formula & symmetry & case & measured & functional & remark & result \\
\hline
TiNi2Al & Fm-3m & - & - & GGA-PBEsol & - & volume per atom 12.4 A^3/atom \\
ZnCdSe$_2$ & #160 & biaxial ε$_∥$ = -1%, (0001) plane & unstrained ZnCdSe2 (alloy, F-43m): band gap 2.1 eV (experimental value quoted from Adachi's 2009 compilation) & MS2 & - & theoretical E$_g$ (direct) 1.136 eV \\
WZ InP & - & - & InP (F-43m): Poisson's ratio 0.36, Knoop hardness 5.4 GPa, longitudinal speed of sound 5.13 km/s, Debye temperature 321 K; InP (zincblende, F-43m): transverse speed of sound 3.1 km/s (300 K) & GFN1-xTB (tight binding) & - & c$_{44}$ 20.26 GPa; VRH Poisson's ratio 0.335; hardness (Vickers, empirical estimate) 3.785 GPa; longitudinal wave speed c$_L$ in a polycrystal 4.724 km s⁻¹; isotropic aggregate V$_S$ 2.352 km s⁻¹; elastic Debye temperature θ$_D$ 262.8 K \\
TiHfC$_2$ & #166 & - & - & vdW-DF-cx & - & DOS near E$_F$ (about ±0.2 eV) 0.147 states/eV per atom \\
AuSbS$_2$ & #166 & - & - & PET-OMAD-S (machine-learned potential) & without LO-TO splitting & top zone-centre optical mode 254 cm-1 \\
MoTi$_2$Hf$_3$N$_6$ & #6 & - & - & DFT-LDA & doubtful: it includes the strain energy of another functional's geometry & E$_f$ -1.87 eV atom⁻¹ \\
B2 PdTi & - & - & - & MACE-MPA-0 (machine-learned potential) & without LO-TO splitting & top zone-centre optical mode 132 cm-1 \\
CoIr$_3$ & #65 & biaxial ε$_∥$ = +2.25%, (001) plane & - & GGA-PBE & - & theoretical band gap 0.00 eV \\
Pt6GeIn & P4/mmm & at 1.5 GPa & - & GGA-PBEsol & - & volume per atom 15.3 A^3/atom \\
HfTiSi4 & Amm2 & - & - & DFT-LDA & - & volume per atom 14.6 A^3/atom \\
Sn$_2$Co$_3$Mn$_3$ & #38 & biaxial ε$_∥$ = -1%, (001) plane & - & GGA-PBEsol & - & theoretical band gap 0.00 eV \\
SnZnMg$_3$Pt$_3$ & #25 & - & - & DFT-LDA & - & mass per unit volume 10.81 g/cm^3; average distance from each atom to its closest neighbor 2.717 Å; a 4.271 Å; length of lattice vector b 5.867 Å; c-axis lattice parameter 5.162 Å; avg. NN distance at the Mg site (12 neighbors) 2.841 Å \\
FeB-type NiY & - & - & - & WC & - & DOS near E$_F$ (about ±0.2 eV) 0.754 states/eV per atom \\
SnMnCu$_2$Te$_4$ & #121 & - & - & optB86b-vdW & doubtful: it includes the strain energy of another functional's geometry & E$_f$ -0.06 eV atom⁻¹ \\
Ni$_3$PtGe$_4$ & #26 & - & - & SevenNet-0 (machine-learned potential) & - & compression modulus 133 GPa \\
Fe2CoNi & P4/mmm & -2.25% biaxial strain in the (001) plane & - & DFT-LDA & - & DOS near E$_F$ (about ±0.2 eV) 1.335 states/eV per atom; mean Fermi speed 2.177 10⁵ m/s; near-E$_F$ spin polarization -75.70 %; maximum local spin moment 2.669 μ_B \\